* BaTi₂O₅ (barium dititanate) (No. 12), at 8 GPa: DFT (PBEsol) average volume per atom 11.9 Å3/atom [experiment: BaTi2O5 (C2/m) at ambient pressure: volume 12.68 Å³/atom (diffraction)]
* Sc₄PdPt₂Ga (No. 166), -0.75% uniaxial strain along [0001]: r2SCAN meta-GGA average volume per atom 17.9 Å3/atom
* Li2Se2BiPS2 (Pm): DFT (PBEsol) average volume per atom 21.6 Å3/atom
* Sr₃Li₂Zn₂Sb₄ (No. 164): MACE-MPA-0 (machine-learned potential) average volume per atom 28.0 Å3/atom
* SrSiO3 (Pm-3m), -1.5% biaxial strain in the (001) plane: DFT (PBEsol) average volume per atom 9.6 Å3/atom [experiment: unstrained SrSiO3 (C2/c): volume 14.92 Å³/atom (293 K, diffraction)]
* TaCo4 (I4/m): r2SCAN meta-GGA average volume per atom 12.2 Å3/atom
* yuanjiangite (AuSn), -2% biaxial strain in the (0001) plane: r2SCAN meta-GGA average volume per atom 22.5 Å3/atom [experiment: unstrained AuSn (P63/mmc): volume 22.35 Å³/atom (diffraction)]
* NiGaF₆ (No. 148), spins alternating (0001) planes: DFT (PBEsol) average volume per atom 11.1 Å3/atom
* Cu4Si (I4/m), -0.5% uniaxial strain along [110]: r2SCAN meta-GGA average volume per atom 11.6 Å3/atom
* rutile manganese dioxide, +0.75% biaxial strain in the (001) plane: r2SCAN meta-GGA average volume per atom 9.3 Å3/atom [experiment: unstrained MnO2 (P42/mnm): volume 9.26 Å³/atom (diffraction)]
* ScInAl2O6 (P-3m1): DFT (PBEsol) average volume per atom 10.6 Å3/atom
* Cs₃VO₄ (cesium orthovanadate) (No. 44): PET-MAD-S 1.6+D3(BJ) (machine-learned potential) average volume per atom 23.3 Å3/atom
* BaFCl (No. 129): WC average volume per atom 22.2 Å3/atom [experiment: volume 23.25 Å³/atom (diffraction)]
* NbRu₅CoAl₅ (No. 119), at 3 GPa: DFT (PBEsol) average volume per atom 13.1 Å3/atom
* Y₅S₇ (No. 12): MACE-MPA-0 (machine-learned potential) average volume per atom 23.0 Å3/atom
* cubic SrTaO₃, +4.5% biaxial strain in the (110) plane: r2SCAN+SOC average volume per atom 13.8 Å3/atom